DFT results

compound  symmetry  theory  result  experiment
rhombohedral Ni4GaGe3  R3  r2SCAN  formation energy -0.18 eV per atom  -
trigonal Li2CaO2  P-3m1  BEEF-vdW  formation energy -2.33 eV per atom  -
monoclinic Cs2KBiCl6  P21/c  r2SCAN+rVV10  formation energy -1.95 eV per atom  -
NH-bridged surface dimer H–Si–NH–Si(O)(O)–SH  -  r2SCAN ΔSCF with a full core hole  N 1s core-level shift -0.39 eV  -
Heusler Ni2MnSn  Fm-3m  r2SCAN  mean atomic volume 13.6 Å³/atom  volume 13.91 Å³/atom (diffraction)
orthorhombic PdAl12  Cmmm  r2SCAN  mean atomic volume 16.3 Å³/atom  -
GaN: GaN with 1 C and 3 F added, in charge state −1, structure b70565  -  Ours   (PBEsol)  energy referenced to the starting point -2.22 eV  -
rhombohedral AcCuO2  R-3m  r2SCAN  magnetic moment per atom 0.00 μB per atom  -